First-principles data

Y3IrAl3SnGe (space group P-6), +1.5% [11-20] uniaxial strain; HISS; theoretical energy gap 0.00 eV
Cr2OTeBr2 (space group Pmmn), pressurized to 1 GPa; r2SCAN meta-GGA; theoretical energy gap 0.00 eV
cubic double perovskite Sr2CrTaO6, ferromagnetic; LAK; theoretical energy gap 2.33 eV
TaS2 (space group Fmm2); HSE12; theoretical energy gap 0.00 eV
Bi6S2Te7 (space group C2/m), -4.5% isotropic strain within the (100) plane; r²SCAN+D3(BJ); theoretical energy gap 0.88 eV
C14H12N2S4 (space group P-1), pressurized to 2 GPa; evGW0@r²SCAN; theoretical energy gap 2.50 eV
Fe2Pt (space group P-3m1), pressurized to 5 GPa; PBEsol+SOC; theoretical energy gap 0.00 eV
MnIr3O8 (space group R-3m), +2% [11-20] uniaxial strain; rev-vdW-DF2; theoretical energy gap 0.00 eV
brownmillerite-type Ca2Al2O5, pressurized to 4 GPa; PBEsol0; theoretical energy gap 6.06 eV
CaCu2O2 (space group I41/amd); GGA-PBEsol; theoretical energy gap 1.37 eV
PdCo2PtGe2 (space group P3m1); HLE17; theoretical energy gap 0.00 eV
Ca2MgGeN (space group P4/mmm); HSE06 hybrid DFT; theoretical energy gap 0.00 eV
SrMg2Ag4 (space group I4/mmm), +3% [110] uniaxial strain; GGA-PBEsol; theoretical energy gap 0.00 eV
LaMnAl4 (space group Pmma); PBEsol+DMFT; theoretical energy gap 0.00 eV
Sr2HfIrO6 (space group C2/m); BEEF-vdW; theoretical energy gap 0.00 eV
C10H6As4O4 (space group Fmmm); SCAN+rVV10; theoretical energy gap 0.00 eV
BaLaAlS4 (space group P21/m); MS2; theoretical energy gap 2.15 eV
C2N2O6S2 (space group C2/c), pressurized to 1.5 GPa; RS-DDH; theoretical energy gap 6.97 eV
Hf5Pt4Au (space group P4/mmm); r²SCAN+rVV10; theoretical energy gap 0.00 eV
CoPt7 (space group I4/mmm), +1.6% biaxial strain in the (001) plane, other dimensions held; r2SCAN meta-GGA; theoretical energy gap 0.00 eV
SnGe2Br6 (space group C2/m); HSE06 hybrid DFT; theoretical energy gap 2.62 eV
YScO3 (space group Pnma); evGW0@r²SCAN; theoretical energy gap 7.13 eV; vs experiment: YScO3 (phase not stated): band gap 5.8 eV (film, co-sputtered on Ge)
MnGe (space group P213), +3% uniaxial strain along [001]; AM05; theoretical energy gap 0.00 eV; vs experiment: unstrained MnGe (P213): band gap 0 eV (a metal, no gap)
Ba2ScBiO6 (space group Fm-3m); vdW-DF3-opt1; theoretical energy gap 1.66 eV
Ir8Li3ZnGe4 (space group I4/mmm), at the lattice parameters of Co8Li3ZnGe4; GAM; theoretical energy gap 0.00 eV
VCo2Si3 (space group R3m); vdW-DF2; theoretical energy gap 0.00 eV
InGa5Sb3As3 (space group Pmm2); HSE06 hybrid DFT; theoretical energy gap 0.00 eV
CsRb2MnO4 (space group I-4), at the lattice parameters of CsRb2ReO4; HSE06 hybrid DFT; theoretical energy gap 3.59 eV
Nb11W (space group Immm), pressurized to 10 GPa; r²SCAN+SOC; theoretical energy gap 0.00 eV
MgGeAs2 (space group I-42d), +2.4% biaxial strain in the (100) plane; GGA-PBEsol; theoretical energy gap 0.58 eV
Ag7Cu (space group Fm-3m); N12-SX; theoretical energy gap 0.00 eV
Ni4Cd3Al (space group I4/mmm), on the lattice of Pd4Cd3Al; HSE06 hybrid DFT; theoretical energy gap 0.00 eV